formula, symmetry, system, lab value, functional, remark, result
Au3Ge2, P-1, -, -, r2SCAN, doubtful: it includes the strain energy of another functional's geometry, formation energy 0.11 eV/atom
UAsS, P4/nmm, "(100) slab, slab thickness = 9.5 Å", -, PBEsol, -, mean distance to the nearest neighbour 2.668 Å; distance between the film's outermost nuclei 7.665 Å; shortest distance between two atoms 2.627 Å
DyNiIn2, Cmcm, "(001) slab, slab thickness = 3.7 Å", -, HSE06, -, magnetic moment 1.43 μB/atom
spinel MgV2O4, -, -, "ordered moment = 0.47 μB (for V, the component along c, at a low temperature, by neutron diffraction, on a single crystal)", MS-B86bl, not the ground state, density of states within about 0.4 eV of the Fermi level 0.493 states/eV per atom; spin polarisation near the Fermi level 99.40 %; largest spin moment on one atom 1.860 μB
K2PbSn2Se4, C2/m, -, -, LDA, doubtful, hole mass (harmonic mean over directions) 0.300 m_e
PtAu3, P-6m2, -, -, PBEsol, -, density of states within about 0.2 eV of the Fermi level 0.356 states/eV per atom; mean Fermi velocity 9.343 10⁵ m/s
YbB6, Pm-3m, "(110) slab, slab thickness = 8.7 Å", -, HSE06, doubtful: it includes the strain energy of another functional's geometry, surface energy 3.37 J/m2
Co4Pt5Ni4, I4/m, "(100) slab, slab thickness = 9.4 Å", -, PBEsol, -, magnetic moment 0.97 μB/atom